Calculated properties

LaRu2As2 (space group I4/mmm)
functional: DFT (r2SCAN)
V/N: 19 Å³ per atom

rock-salt InN (space group Fm3̄m)
functional: DFT (PBE)
V/N: 13 Å³ per atom
experimental value: InN (P63mc): volume = 15.39 Å³/atom (diffraction)